* BaWS<sub>4</sub> (space group I4<sub>1</sub>/a, #88): r2SCAN+D3(BJ) volume per atom 28 Å^3/atom
* PbMgSSe (space group C2/m, #12): B3PW91 theoretical smallest direct gap 3.047 eV
* Zr<sub>2</sub>InN (space group P6<sub>3</sub>/mmc, #194), -1.5% isotropic strain within the (0001) plane: r²SCAN (remark: without LO-TO splitting) highest phonon wavenumber at q = 0 (without LO–TO splitting) 525 cm⁻¹
* A15 Nb<sub>3</sub>Rh: MACE-MPA-0 (machine-learned potential) lowest zone-centre optic mode frequency (negative when imaginary) 102.1 cm⁻¹
* ordered Si<sub>0.5</sub>Sn<sub>0.125</sub>Ge<sub>0.375</sub> (space group P1, #1): r²SCAN maximum phonon frequency at Γ (simulation cell) 488.1 cm⁻¹, mixing energy relative to SiGe and SiSn in the C2/c structure 17.16 meV atom⁻¹
* Ni<sub>4</sub>Au (space group C2/m, #12), cell parameters taken from Pt<sub>4</sub>Au: WC DOS near E<sub>F</sub> (about ±0.2 eV) 1.896 states/eV per atom, DOS spin polarization near E<sub>F</sub> -80.21 %, highest spin magnetic moment among all atomic sites 0.766 μB
* Al<sub>4</sub>NPAs<sub>2</sub> (space group Amm2, #38): PET-MAD-S 1.6 (machine-learned potential) compression modulus 87 GPa
* Ag<sub>2</sub>ZnSiO<sub>4</sub> (space group Pc, #7), -1.5% isotropic strain within the (001) plane: HSE lowest zone-centre optic mode frequency (negative when imaginary) 46.39 cm⁻¹
* NaNCO (space group R3m, #160): MACE-MPA-0 (machine-learned potential) volume per atom 15 Å^3/atom; vs measured: volume 13.93 Å³/atom (diffraction)
* Ba<sub>2</sub>CuO<sub>3</sub> (space group Immm, #71), -0.75% isotropic strain within the (001) plane: r²SCAN longest O–neighbour distance in the first coordination sphere 2.043 angstrom, perpendicular strain ε<sub>⊥</sub> along the (001) normal 0.593 %
* MgCd3O4 (space group P-43m), -0.75% uniaxial strain along [110]: MACE-MPA-0+D3(BJ) (machine-learned potential) (remark: without LO-TO splitting) highest phonon wavenumber at q = 0 (without LO–TO splitting) 498 cm⁻¹
* Na2HgSiS3Te (space group Cm), on the lattice of Ag2HgSiS3Te: DD-RSH-CAM theoretical electronic band gap 2.3 eV
* BaCdOSe (space group P6<sub>3</sub>mc, #186): PET-OMAD-S+D3(BJ) (machine-learned potential) (remark: without LO-TO splitting) highest phonon wavenumber at q = 0 (without LO–TO splitting) 509 cm⁻¹
* ordered Ga<sub>0.25</sub>Al<sub>0.75</sub>P<sub>0.75</sub>Sb<sub>0.25</sub> (space group Cm, #8), -2% [010] uniaxial strain: HISS volume per atom 22 Å^3/atom
* Ba<sub>2</sub>Zn<sub>3</sub> (space group P-3m1, #164): GGA-PBEsol VRH Poisson's ratio 0.290
* AuRh<sub>3</sub> (space group P-6m2, #187): HSE (remark: doubtful: it includes the strain energy of another functional's geometry) formation enthalpy 0.2 eV/atom
* RuCu (space group Pmma, #51): HSE compression modulus 204 GPa
* Pt<sub>2</sub>Cu<sub>5</sub>Ni (space group I4/mmm, #139), +1% isotropic strain within the (100) plane: GGA-PBEsol energy difference ΔE with respect to the unstrained lattice 2.423 meV atom⁻¹, average in-plane normal stress (+ tensile, − compressive) 3.187 GPa
* Na<sub>2</sub>Pd<sub>3</sub>O<sub>4</sub> (space group Immm, #71), +2% [001] uniaxial strain: HSE lowest zone-centre optic mode frequency (negative when imaginary) 71.81 cm⁻¹
* copper(I) oxide (space group Pn-3m, #224), +1.5% isotropic strain within the (111) plane: r²SCAN energy difference ΔE with respect to the unstrained lattice 0.733 meV atom⁻¹, average in-plane normal stress (+ tensile, − compressive) 0.615 GPa
* Na<sub>2</sub>La<sub>4</sub>Ta<sub>2</sub>S<sub>11</sub>O (space group P1, #1), 1.5 GPa: HSE theoretical electronic band gap 2.2 eV
* Cd<sub>3</sub>Zn<sub>3</sub>S<sub>2</sub>Se<sub>4</sub> (space group P3m1, #156): DFT-LDA m<sub>e</sub>* 0.08 mₑ
* HfMoCo<sub>4</sub> (space group F-43m, #216): optB88-vdW formation enthalpy -0.2 eV/atom
* Pd<sub>3</sub>Sn (space group Pmmn, #59): PET-MAD-S 1.6 (machine-learned potential) volume per atom 16 Å^3/atom; vs measured: Pd3Sn (Pm-3m): volume 15.61 Å³/atom (diffraction)